Calculations on Pt1 Sn1 Te6 Ti1 in Cm, #8 with HSE06 hybrid DFT yield a calculated lowest direct bandgap of 0.728 eV.
Calculations on Ag1 Ga1 Mg2 Se1 Te3 in Cm, #8 with evGW@r2SCAN yield a calculated lowest direct bandgap of 2.783 eV.
With r2SCAN+D3(BJ), we obtain for LiO2Cl in P42/ncm a calculated lowest direct bandgap of 3.004 eV.
With PBEsol0, we obtain for Sn2S3Se in P-1 (-3.6% biaxial strain in the (001) plane, other dimensions held) a calculated lowest direct bandgap of 1.937 eV.
With MS1, we obtain for Ag1 Cl6 Li1 Pb2 in R3, #146 a calculated lowest direct bandgap of 3.593 eV.
With HSE06 hybrid DFT, we obtain for Mg2 O5 W1 in Cmcm, #63 a calculated lowest direct bandgap of 4.207 eV and a median photon energy of the optical transitions of 8.483 eV.
With HSE06 hybrid DFT, we obtain for Mo4 S2 Se3 Te3 in Pm, #6 a calculated lowest direct bandgap of 1.480 eV.
With PBE0@PBE, we obtain for Al2 Nb1 O8 Ta1 in Pnc2, #30 (P = 12 GPa) a calculated lowest direct bandgap of 5.831 eV.
Calculations on Au1 K1 O8 S2 in P1̄, #2 with GW (G0W0@HSE06) yield a calculated lowest direct bandgap of 5.686 eV.
With B3LYP, we obtain for barium hexafluorostannate in Fm3̄m, #225 (-1.6% biaxial strain parallel to (111)) a calculated lowest direct bandgap of 8.298 eV.
Calculations on Pt2 S10 Sn2 Ti1 in P3m1, #156 with rev-vdW-DF2 (remark: doubtful: the gap is so narrow that the bands may be crossed or inverted) yield a calculated lowest direct bandgap of 0.214 eV.
Calculations on Li1 O8 P3 in C2/m, #12 (lattice parameters set to LiAs₃O₈ values) with HSE06 hybrid DFT yield a calculated lowest direct bandgap of 4.579 eV.
Calculations on C2 Cl4 N3 P1 in Cmcm, #63 ([001] axis strained uniaxially by -2%) with rVV10 yield a calculated lowest direct bandgap of 3.492 eV.
With EV93, we obtain for Hg3Zn2S5 in Cm a calculated lowest direct bandgap of 0.859 eV.
Calculations on CdSiP2 in I-42d with mTASK yield a calculated lowest direct bandgap of 2.349 eV. In experiments on it, the smallest direct gap is 2.71 eV (300 K, reflectance spectra).
Calculations on Au1 O1 S1 Y1 in Cmme, #67 (+1% biaxial strain parallel to (001)) with r2SCAN meta-GGA yield a calculated lowest direct bandgap of 0.811 eV.
With HSE06 hybrid DFT, we obtain for Pb6S5Se in C2/m (+0.8% uniaxial strain along [100]) a calculated lowest direct bandgap of 0.882 eV, a strain energy of 0.319 meV/atom and a uniaxial stress σ (positive in tension) of 0.518 GPa.
Calculations on C₃₀H₁₂O₄ in P1̄, #2 (P = 4 GPa) with DSH yield a calculated lowest direct bandgap of 2.227 eV. When C30H12O4 (P-1) is measured, the optical gap is 2.2 eV (film, UV-vis absorption onset).
Calculations on PtS2 in R-3m (at 8 GPa) with GW (G0W0@r2SCAN) yield a calculated lowest direct bandgap of 1.728 eV.
Calculations on Ag2 Rb2 Se4 Zr1 in C222, #21 (P = 1 GPa) with HSE06 hybrid DFT yield a calculated lowest direct bandgap of 2.957 eV and a median photon energy of the optical transitions of 6.213 eV.
With HSE06+D3(BJ), we obtain for Al2 In2 S1 Te3 in P3m1, #156 a calculated lowest direct bandgap of 1.187 eV.
Calculations on Ca1 S3 Sn2 in P3̄m1, #164 (P = 4.5 GPa) with DFT (PBEsol) (remark: doubtful: the gap is so narrow that the bands may be crossed or inverted) yield a calculated lowest direct bandgap of 0.122 eV.
Calculations on Cs2K4I5Br in Amm2 with r2SCAN meta-GGA yield a calculated lowest direct bandgap of 4.425 eV.
With rev-vdW-DF2, we obtain for Mo1 Se8 W3 in P6̄m2, #187 a calculated lowest direct bandgap of 1.247 eV.